Simulation summary

formula; space group; method; result; measured
Co2ZnIn; Pmmm, no. 47; r2SCAN meta-GGA; "λ at the reflectance dip 660 nm; dip reflectance 38 %"; -
LaAu; Pnma, no. 62; r2SCAN meta-GGA; "modulus of elasticity in shear 18.3 GPa; E-modulus 50.6 GPa; lateral contraction ratio ν 0.38; ρ_calc 10.1 g/cm3; bulk modulus 71.1 GPa; elastic anisotropy index Aᵁ 0.51"; -
Zr2Fe3Ge; P63/mmc, no. 194; r2SCAN meta-GGA; "intraband plasma frequency 2.69 eV; Fermi velocity vF (rms) 3.00 ×10⁵ m/s; product of resistivity and mean free path 22.3 ×10⁻¹⁶ Ω m²; ħω_p,min 2.36 eV; largest principal plasma frequency 3.26 eV; figure of merit ρλ along the optimal transport axis 16.3 ×10⁻¹⁶ Ω m²"; -
CaYAgIn; F-43m; r2SCAN meta-GGA; E_form -0.46 eV per atom; -
K2SrMgBr6; P21/c; r2SCAN+rVV10; volume per atom 31.8 Å^3/atom; -
Gd3CdAlS7; P63, no. 173; r2SCAN meta-GGA; magnetization M 0.00 Bohr magnetons per atom; -
CsKThF6; P-31c, no. 163; r2SCAN meta-GGA; "average partial charge on cesium by Bader partitioning 0.94 e; average partial charge on potassium by Bader partitioning 0.91 e; average partial charge on thorium by Bader partitioning 2.96 e; average partial charge on fluorine by Bader partitioning -0.80 e"; -
AlIrCl6; C2; r2SCAN+rVV10; "distance to the convex hull 0.0 meV atom⁻¹; cohesive energy Ec 3.72 eV per atom; ρ_calc 4.07 g/cm3; SOC-corrected formation energy -1.325 eV per atom"; -
RbMnAs; P4/nmm; r2SCAN+rVV10; "stiffness matrix element C11 74.3 GPa; stiffness matrix element C12 5.1 GPa; stiffness matrix element C13 16.5 GPa; stiffness matrix element C33 36.2 GPa; stiffness matrix element C44 11.7 GPa; stiffness matrix element C66 31.0 GPa"; -
KAsF6; R-3m, no. 166; r2SCAN meta-GGA; "magnitude of e²qQ/h at the As site 3.04 MHz; highest As NQR frequency 1.52 MHz; Vzz(F) 19.6 ×10²¹ V/m²; asymmetry parameter of the electric field gradient at F 0.09"; KAsF6 (R-3): quadrupole coupling = 2.87 MHz (for As, for ⁷⁵As, at 293 K, by nuclear magnetic resonance, on a powder)
VCr3; P4/mmm, no. 123; r2SCAN meta-GGA; magnetization M 0.13 Bohr magnetons per atom; -
BaCaSe2; P4/nmm, no. 129; r2SCAN+rVV10 shifted to the HSE06 gap; "no(589 nm) 2.35; n (E ∥ c, λ = 589 nm) 2.36"; -
CrRh3Pt2; Cmmm, no. 65; r2SCAN meta-GGA; "intraband plasma frequency 3.78 eV; Fermi velocity vF (rms) 2.55 ×10⁵ m/s; product of resistivity and mean free path 9.85 ×10⁻¹⁶ Ω m²; ħω_p,min 2.99 eV; largest principal plasma frequency 4.25 eV; figure of merit ρλ along the optimal transport axis 8.00 ×10⁻¹⁶ Ω m²"; -
Pd4CuGaAs; P4/mmm, no. 123; r2SCAN meta-GGA; "magnitude of e²qQ/h at the Ga site 10.8 MHz; highest Ga NQR frequency 5.42 MHz; Vzz(As) 1.66 ×10²¹ V/m²; asymmetry parameter of the electric field gradient at As 0.00; magnitude of e²qQ/h at the As site 12.5 MHz; highest As NQR frequency 6.24 MHz"; -
CoCrN2; R3m, no. 160; r2SCAN meta-GGA; "volume dependence of the magnetic moment, ∂ln m/∂ln V 1.38; bulk modulus 190 GPa"; -
Rb3Ac2UTe6; C2/m, no. 12; r2SCAN+rVV10; "electron effective mass mn* (density of states) 0.76 m_e; conduction band effective density of states Nc at 300 K 1.6e+19 cm^-3; energy of the next same-spin conduction band above the lowest conduction band 0.19 eV; energy separation to the opposite-spin conduction band minimum 0.14 eV; valence-band hole effective mass 25 m_e; valence-band density-of-states effective mass 13 m_e"; -
AgInF4; C2/c, no. 15; HSE06 hybrid DFT; "calculated minimum direct band gap 3.03 eV; calculated band-gap energy (incl. SOC) 2.88 eV"; -
La2Ag3In4Al; P-4m2, no. 115; r2SCAN meta-GGA; E_form -0.43 eV per atom; -
LiTlFe2I8; C2/m, no. 12; r2SCAN+U+rVV10; magnetization M 0.00 Bohr magnetons per atom; -
Rb4P2S6; P21/c, no. 14; r2SCAN+rVV10; "Rb 4p orbital occupancy per atom 6.0; occupied Rb 4p band centre relative to the VBM -10.06 eV; P 3p orbital occupancy per atom 2.9; S 3p orbital occupancy per atom 4.8; occupied S 3p band centre relative to the VBM -1.66 eV"; -
Zr2V2C3; C2/m, no. 12; r2SCAN meta-GGA; E_form -0.74 eV per atom; -
KIn(SeO3)2; Pnma, no. 62; r2SCAN shifted to the HSE06 gap; "refractive index for 589 nm light polarised parallel to the a-axis 1.78; refractive index at 589 nm for light polarized along b 1.89; n (E ∥ c, λ = 589 nm) 1.84"; -
KSbF5; Cm, no. 8; r2SCAN meta-GGA; "NN Sb–F separation 1.89 Å; NN K–F separation 2.61 Å"; -
Ba4IrAu; I4/mcm, no. 140; r2SCAN meta-GGA; worst-axis ρ0λ 39.7 ×10⁻¹⁶ Ω m²; -